First-principles data

ditantalum pentoxide (space group Cmmm, no. 65), +1% isotropic strain within the (001) plane by PET-OMAD-S (machine-learned potential) → volume 14.0 Å³ per atom [lab value: unstrained Ta2O5 (Pmmm): volume = 12.73 Å³/atom (diffraction)]
ordered Ba0.5Sr0.5LaAu2Sn2 (space group C2/m, no. 12) by HSE06 → volume 28.3 Å³ per atom
Cu2Ag2SnSb (space group P4mm, no. 99) by r2SCAN+rVV10 → volume 17.9 Å³ per atom
Au2S (space group Pn-3m), +1.6% uniaxial strain along [111] by PBEsol → volume 24.0 Å³ per atom [lab value: unstrained Au2S (Pn-3m): volume = 21.09 Å³/atom (diffraction)]
PdF2-type magnesium difluoride, under an applied pressure of 2 GPa by r2SCAN → volume 9.8 Å³ per atom [lab value: MgF2 (P42/mnm) at ambient pressure: volume = 10.88 Å³/atom (diffraction)]
W3Cr (space group Fm-3m, no. 225) by r2SCAN → volume 14.9 Å³ per atom
HfV2N (space group P4/nmm, no. 129) by PBEsol → volume 12.5 Å³ per atom
Hf2WAl3 (space group R-3m) by r2SCAN → volume 17.4 Å³ per atom